DFT results

Q: What does DFT (PBEsol) give for AgBiS2 (Amm2)?
A: The volume is 21.9 Å³ per atom.
In experiments on AgBiS2 (P-3m1), the volume is 22.79 Å³/atom (diffraction).

Task: estimate the RPBE result for CuBiF4 (Cmmm, No. 65) (remark: doubtful: it relaxed to a cell whose proportions differ from the given one's by over 8%).
Answer: volume 16.7 Å³ per atom

Q: What does DFT (PBE) give for Ti4Co5Ni (P4/mmm) (+2.4% uniaxial strain along [100])?
A: The volume is 12.6 Å³ per atom.

Task: estimate the DFT (PBE) result for ZrTi2N3 (Immm, No. 71).
Answer: volume 10.5 Å³ per atom

Task: estimate the PET-MAD-S 1.6+D3(BJ) (machine-learned potential) result for 4H-zinc sulphide (-4.5% biaxial strain in the (0001) plane).
Answer: volume 18.1 Å³ per atom
Experimentally, unstrained ZnS (4-layer polytype, P63mc) has a volume of 19.81 Å³/atom (diffraction).

Q: What does DFT-LDA give for HfCoSi (F-43m)?
A: The volume is 15.2 Å³ per atom.

Q: What does r²SCAN+SOC give for Cs3As (Fm-3m) (at 2 GPa)?
A: The volume is 38.8 Å³ per atom.
Experiment gives Cs3As (P63cm) at ambient pressure a volume of 46.77 Å³/atom (293 K, diffraction).

Task: estimate the MACE-MPA-0 (machine-learned potential) result for Hf5MoC4 (P-3m1, No. 164).
Answer: volume 14.7 Å³ per atom

Q: What does MACE-MPA-0 (machine-learned potential) give for NbNiSi (F-43m, No. 216)?
A: The volume is 15.1 Å³ per atom.

Q: What does DFT (PBE) give for Li2RhIn (F-43m)?
A: The volume is 15.8 Å³ per atom.

Q: What does EAM (force field) give for ordered W0.5Mo0.5Co3 (P-6m2, No. 187) (+0.8% biaxial strain in the (11-20) plane)?
A: The volume is 12.0 Å³ per atom.

Q: What does DFT (PBE) give for cesium fluorosilicate (Fm-3m, No. 225)?
A: The volume is 20.9 Å³ per atom.
As measured, it has a volume of 19.52 Å³/atom (diffraction).

Q: What does PET-OMAD-S (machine-learned potential) give for ordered SnS1.25Se0.75 (Cm, No. 8) (-4.5% biaxial strain in the (100) plane)?
A: The volume is 22.8 Å³ per atom.

Q: What does r2SCAN meta-GGA give for Ti8Al4CN3 (P-3m1, No. 164) (-2% biaxial strain in the (0001) plane)?
A: The volume is 12.9 Å³ per atom.

Task: estimate the DFT (PBEsol) result for Ta3NbGe4 (Pmmm).
Answer: volume 17.9 Å³ per atom

Task: estimate the r2SCAN meta-GGA result for beta-pyrochlore CsOs2O6 (at 9 GPa).
Answer: volume 13.8 Å³ per atom

Q: What does r2SCAN meta-GGA give for Na2Cu4S3 (C2/m, No. 12) (+2.4% biaxial strain in the (010) plane)?
A: The volume is 16.9 Å³ per atom.
In the lab, unstrained Na2Cu4S3 (C2/m) shows a volume of 16.50 Å³/atom (diffraction).

Q: What does WC give for palladosilicide (palladium silicide)?
A: The volume is 14.0 Å³ per atom.
When it is measured, the volume is 13.94 Å³/atom (diffraction).

Q: What does DFT (PBE) give for Cu2ZnGeTe4 (I-42m, No. 121)?
A: The volume is 28.1 Å³ per atom.

Q: What does r2SCAN meta-GGA give for HfZrTi2N4 (Cmmm)?
A: The volume is 10.8 Å³ per atom.

Task: estimate the DFT (PBEsol) result for RuNiGe2 (P21/m, No. 11) (+2.4% biaxial strain in the (001) plane).
Answer: volume 14.2 Å³ per atom

Q: What does BLYP give for ordered Ge0.5Sn0.5O2 (Cmmm, No. 65)?
A: The volume is 11.8 Å³ per atom.

Task: estimate the SevenNet-0 (machine-learned potential) result for HfTi2ZrO8 (Pmm2).
Answer: volume 13.2 Å³ per atom

Task: estimate the r2SCAN meta-GGA result for Hf3SnO8 (P-43m, No. 215).
Answer: volume 11.1 Å³ per atom

Q: What does PET-OMat-S (machine-learned potential) give for HfRhGe (P-62m, No. 189)?
A: The volume is 16.6 Å³ per atom.

Task: estimate the GFN1-xTB (tight binding) result for WMo3S8 (Pmm2) (+1% biaxial strain in the (010) plane) (remark: doubtful: it relaxed to a cell whose proportions differ from the given one's by over 8%).
Answer: volume 17.9 Å³ per atom

Q: What does DFT (PBE) give for Sc3InAlN5 (Imm2, No. 44)?
A: The volume is 11.3 Å³ per atom.

Task: estimate the PBEsol+U result for tetragonal BTO (-1% biaxial strain in the (001) plane).
Answer: volume 12.7 Å³ per atom
As measured, unstrained BaTiO3 (P4mm) has a volume of 12.81 Å³/atom (298 K, diffraction).

Q: What does DFT-LDA give for GeSi5 (P2/m, No. 10) (at 3 GPa)?
A: The volume is 19.3 Å³ per atom.

Q: What does MACE-MPA-0 (machine-learned potential) give for RuNbO4 (Cmmm, No. 65) (-1.2% biaxial strain in the (001) plane)?
A: The volume is 11.5 Å³ per atom.

Q: What does PBE+D3(BJ) give for Re2WMoTe8 (Pm) (at 3 GPa)?
A: The volume is 23.1 Å³ per atom.

Q: What does MACE-MPA-0 (machine-learned potential) give for In3P2As (P3m1, No. 156)?
A: The volume is 27.6 Å³ per atom.